Task: estimate the r²SCAN result for rhombohedral CoLaH6 in R-3m, rhombohedral.
Answer: formation enthalpy -0.47 eV per atom

Task: estimate the HSE06 result for cubic Ga4LaCa in F-43m, cubic.
Answer: formation enthalpy -0.53 eV per atom

Task: estimate the HSE06 result for SrCdW2O8 in I-4.
Answer: formation enthalpy -2.25 eV per atom

Q: What does GGA-PBEsol give for cubic FeCo2Si in Pm-3m, cubic?
A: The formation enthalpy is -0.36 eV per atom.
As measured, FeCo2Si (Fm-3m) has a formation enthalpy of -154 kJ/mol (powder, 298 K, high-temperature direct synthesis calorimetry).

Task: estimate the HSE06 result for RbBe4As2P in C2/m.
Answer: formation enthalpy -0.30 eV per atom

Task: estimate the PET-OMAD-S (machine-learned potential) result for KBaP in F-43m.
Answer: formation enthalpy -0.68 eV per atom

Q: What does r2SCAN+D3(BJ) give for tetragonal Nb2La2BaO9 in I4/mmm, tetragonal?
A: The formation enthalpy is -3.43 eV per atom.

Task: estimate the HSE06 result for monoclinic Cd3Au4Zr2 in C2/m, monoclinic.
Answer: formation enthalpy -0.38 eV per atom